| crystal | space group | case | observed | theory | remark | result |
|---|---|---|---|---|---|---|
| SiAs₂Se₄ | R-3m, no. 166 | - | - | rev-vdW-DF2 | - | magnetic moment per atom 0.00 μ_B/atom |
| CaBi2O4 | C2/m | - | - | HSE06 | - | enthalpy of formation -1.67 eV atom⁻¹ |
| NdTaO4 | C2/c | - | volume 13.12 Å³/atom (diffraction) | HSE06 | - | cell volume per atom 13.2 Å3/atom |
| CaSnB₂O₆ | R-3, no. 148 | - | - | HSE06 | - | calculated minimum direct band gap 6.23 eV |
| NbTaMgBa₃O₉ (01-11) | P3m1, no. 156 | - | - | r2SCAN | - | specific surface energy 1.16 J m⁻² |
| Mo₄W₄V (001) | Fmmm, no. 69 | - | - | r2SCAN | - | specific surface energy 3.14 J m⁻² |
| Al₂Zn₂La | I4/mmm, no. 139 | - | - | r2SCAN | - | enthalpy of formation -0.51 eV atom⁻¹ |
| K₄TeO₄ | P-1, no. 2 | - | - | r2SCAN | - | electron polaron level depth (E_CBM − ε_pol) 1.32 eV; stabilization energy due to electron self-trapping 0.47 eV; Te-centered electron polaron level depth 1.32 eV |
| TiHfAs (112) | I4/mmm, no. 139 | - | - | r2SCAN | - | specific surface energy 1.75 J m⁻² |
| PdMnTe₄ | C2/m, no. 12 | - | - | r2SCAN+rVV10 | - | E_exf per unit area 29.52 meV Å⁻² |
| TiCu₇Y₂₄O₄₈ | P1, no. 1 | - | - | r2SCAN+U | the magnetic order is undecided | maximum atomic magnetic moment μ_max 0.65 Bohr magnetons; magnetisation μ0M 0.01 T; energetic preference for ferromagnetism over the lowest-lying alternative ordering 0.0 meV per magnetic atom |
| Mg8Al15OsO32 | R-3m | - | - | r2SCAN | - | calculated density 4.03 g cm⁻³; energy relative to the most stable decomposition products 34 meV/atom; energy of cohesion 6.09 eV atom⁻¹ |
| Y3Cu2Ga | Cmcm | - | - | r2SCAN | - | calculated density 5.75 g cm⁻³; energy relative to the most stable decomposition products 39 meV/atom; energy of cohesion 4.21 eV atom⁻¹; N(EF) 0.75 per eV per atom |
| sillenite-type Bi₁₂GeO₂₀ | - | - | optical gap 3.0 eV (approximate absorption edge), density 9.2 g/cm³ (cubic, X-ray density) | HSEsol | - | calculated minimum direct band gap 3.94 eV; calculated Eg (with SOC) 3.25 eV; calculated density 9.42 g cm⁻³; energy relative to the most stable decomposition products -16 meV/atom |
| Cd₅Sc (010) | Cmmm, no. 65 | - | - | RPBE | on (010), C nearest to Cd, O to Sc | E_ads(dissociated CO₂, adjacent fragments, RPBE) 0.45 eV |
| Tl₃Dy (110) | Pm-3m, no. 221 | - | - | r2SCAN | - | E_vac − EF 3.82 eV |
| CoLaB | P4/nmm, no. 129 | - | - | r2SCAN+rVV10 | - | cell volume per atom 17.8 Å3/atom |
| BaMoAs₂O₈ | C2/m, no. 12 | - | - | r2SCAN | - | cell volume per atom 15.1 Å3/atom |
| alpha-B₆O | - | - | density 2.64 g/cm³ (B4C type, powder) | r2SCAN+rVV10 | - | calculated density 2.63 g cm⁻³; energy relative to the most stable decomposition products -41 meV/atom; energy of cohesion 6.54 eV atom⁻¹ |
| CaZnSi | P-6m2 | - | - | r2SCAN | - | enthalpy of formation -0.49 eV atom⁻¹ |
| InEu₃O | Pm-3m, no. 221 | - | - | r2SCAN | - | shear modulus 30 GPa; elastic modulus (E) 75 GPa |
| Hf₃N₂ | P-3m1, no. 164 | - | - | r2SCAN | - | cell volume per atom 13.8 Å3/atom |
| CaPt₇S₈O₃₂ | P-1, no. 2 | - | - | HSE06 | - | cell volume per atom 15.3 Å3/atom |
| AlInO₃ | P6₃/mmc, no. 194 | - | - | r2SCAN | with most of the surface rearranged | Wulff shape elongation 1.31; Wulff shape flatness 1; surface area fraction of the dominant form on the equilibrium crystal shape 52 %; Wulff-shape surface energy Σγ_hkl A_hkl/ΣA_hkl 1.285 J m⁻²; formation energy ΔEf for a 5 nm crystallite -2.434 eV atom⁻¹; sphericity (Wulff construction) 0.92 |
| RhMnGe (112) | Pnma, no. 62 | - | - | r2SCAN | - | specific surface energy 1.46 J m⁻² |
| SnMg₃Tl₂₄Cl₃₂ | Pm-3m, no. 221 | - | - | HSEsol | - | magnetic moment per atom 0.00 μ_B/atom |
| AlLiTe₂ | I-42d, no. 122 | - | - | r2SCAN+rVV10 | - | contribution of {001} to the surface area of the equilibrium crystal shape (ECS) 0.0 % |
| CsTe4 | P21/c | - | - | r2SCAN+rVV10 | - | magnetic moment per atom 0.00 μ_B/atom |
| PtU (010) | Cmcm, no. 63 | - | - | r2SCAN | - | Ead of H using r²SCAN -0.28 eV |
| Mg9Ge5 | P63/m | - | - | r2SCAN | - | bulk modulus B 59 GPa |
| PdZn₁₅O₁₆ (10-1) | P1, no. 1 | - | - | r2SCAN | - | specific surface energy 1.04 J m⁻² |
| CsAu2Bi2 | P21/m | (102) surface | - | r2SCAN+rVV10 | perhaps lowered by a distortion | specific surface energy 0.49 J m⁻² |